Calculated properties

[LDA] Zr2TiSe3H3I3 (Cm) (remark: doubtful: it includes the strain energy of another functional's geometry): energy of mixing from ZrSeHI and TiSeHI in the R3m structure = 9.917 meV/atom
[r2SCAN] rhombohedral Y2PdTe (R-3m): formation energy = -1.19 eV/atom
[r²SCAN+D3(BJ)] rhombohedral CaMgZnWO6 (R3): highest zone-centre vibration of the computed cell = 799.0 cm⁻¹, energy of mixing from CaZn2WO6 and CaMg2WO6 in the R3 structure = 7.722 meV/atom
[PBEsol] HfReSi (P-62m): calculated band gap = 0.00 eV
[mTASK] tetragonal ordered Ba0.75Ca0.25Te (P4/mmm): mean electron effective mass = 0.42 m_e
[PBEsol] rhombohedral InGa4Al3P8 (R3m): calculated smallest direct gap = 1.201 eV
[r2SCAN] hexagonal TiNbGeC (P-6m2): volume = 13.8 Å³/atom
[HSE06] trigonal Y2Se2Te (P-3m1), lattice fixed to that of Y2S2Te: calculated band gap = 1.75 eV
[HLE16] trigonal MgZn3S3Se (P3m1): calculated band gap = 3.10 eV
[PBEsol] tetragonal LiCdPTe4 (I-4): formation energy = -0.17 eV/atom
[PET-MAD-S 1.6 (machine-learned potential)] trigonal Cs2PbF6 (P-3m1): lowest optical phonon at the zone centre (negative if imaginary) = 60.05 cm⁻¹
[PBEsol] orthorhombic Ca4NPTe (Cmcm) (remark: doubtful): mean electronic relative permittivity = 8.036, long-wavelength refractive index (mean over directions) = 2.835
[DD-r²SCANH] w-BN, [11-20]–[1-100] shear strain: +1.5%: calculated band gap = 7.36 eV; vs experimental value: unstrained BN (hexagonal, P63/mmc): band gap 6.4 eV (approximate)
[r2SCAN] monoclinic ZnCdSSe (Cm): volume = 24.0 Å³/atom
[DD-r²SCANH] BeMgCd2Te4 (P-42m), -0.8% biaxial strain in the (001) plane: calculated smallest direct gap = 2.737 eV
[PBEsol] tetragonal NbSn2 (I4/mcm): volume = 21.9 Å³/atom; vs experimental value: NbSn2 (Fddd): volume 22.19 Å³/atom (diffraction)
[MACE-MPA-0 (machine-learned potential)] orthorhombic Ba2Sc2AsP (Imma): volume = 33.2 Å³/atom
[HSE06] cubic RbNaS (F-43m): calculated band gap = 2.98 eV
[PBEsol] cubic BeO (F-43m) (remark: without LO-TO splitting): highest zone-center phonon frequency = 724 cm-1; vs experimental value: BeO (bromellite, P63mc): highest zone-centre phonon 1097 cm⁻¹ (Raman)
[r2SCAN] V2SiO5 (I41/amd), -1.5% uniaxial strain along [001]: volume = 11.1 Å³/atom
[PET-OMAD-S (machine-learned potential)] wurtzite BP (P63mc), (11-20) biaxial strain, ε = +1.5%: energy relative to the unstrained cell = 6.521 meV/atom, mean in-plane stress, positive in tension = 5.856 GPa
[BEEF-vdW] rhombohedral ZrTe2 (R-3m): density of states within about 0.2 eV of the Fermi level = 0.298 states/eV per atom, mean Fermi velocity = 4.300 10⁵ m/s
[PBEsol] Cd2HgSTe2 (Cm): shear modulus (Hill average) = 14.81 GPa, Young's modulus (Hill average) = 40.17 GPa, Poisson's ratio (Hill average) = 0.356, longitudinal speed of sound in a polycrystal = 3.220 km/s, transverse speed of sound in a polycrystal = 1.522 km/s, elastic Debye temperature = 162.6 K
[r2SCAN] orthorhombic FrPdH (Cmcm): lowest optical phonon at the zone centre (negative if imaginary) = 26.63 cm⁻¹